Calculated properties

* F1 O1 P1 in P2₁, ε_[001] = +2.4%, uniaxial: r2SCAN+D3(BJ) V/N 15.7 Å^3/atom
* Al4 Cu5 in I4/mmm: MACE-MPA-0 (machine-learned potential) wavenumber of the lowest-lying optical phonon at the Brillouin zone centre (negative if imaginary) 106.6 cm⁻¹
* CdZnSe2 in P3m1: HSE06@PBE calculated Eg (direct) 1.549 eV [observed: CdZnSe2 (alloy, F-43m): band gap = 2.1 eV (experimental value quoted from Adachi's 2009 compilation)]
* As1 In7 P3 Sb3 in Imm2: GGA-PBEsol electronic density of states near the Fermi level (within about 0.4 eV) 0.494 states/eV per atom
* Fe7Ge in I4/mmm: GGA-PBEsol electronic density of states near the Fermi level (within about 0.2 eV) 0.877 states/eV per atom, spin polarization near the Fermi level -11.08 %, maximum local spin moment 2.378 Bohr magnetons
* La1 Rb1 S2 in R-3m: HSE06 hybrid DFT calculated band gap 3.50 eV [observed: La1 Rb1 S2 (R-3m): optical gap = 3.84 eV (at room temperature, from photoluminescence excitation spectra, on an Eu-doped single crystal)]
* Co3 Cu1 Ti2 in R-3m: r2SCAN meta-GGA (remark: doubtful) formation energy -0.19 eV per atom
* Al2 Pt1 Ti1 in P4/mmm: PET-OMat-S (machine-learned potential) bulk elastic modulus 141 GPa
* Zr8W in I4/mmm: r2SCAN meta-GGA formation energy 0.13 eV per atom
* Mo1 O12 W3 in I4mm, ε_[100] = -1.2%, uniaxial: GGA-PBEsol median ħω of optical transitions 4.449 eV, energy relative to the unstrained structure 3.090 meV atom⁻¹, uniaxial stress (tension positive) -5.778 GPa
* Fe1 Nb1 Sb1 in P6₃mc: HSE06 hybrid DFT calculated band gap 0.43 eV [observed: Fe1 Nb1 Sb1 (F-43m): band gap = 0.51 eV (at an unstated temperature, from high-temperature transport measurements)]
* HfFe6Ge6 in P6/mmm, -2.4% biaxial strain in the (10-10) plane: SCAN net magnetization 0.96 μB/atom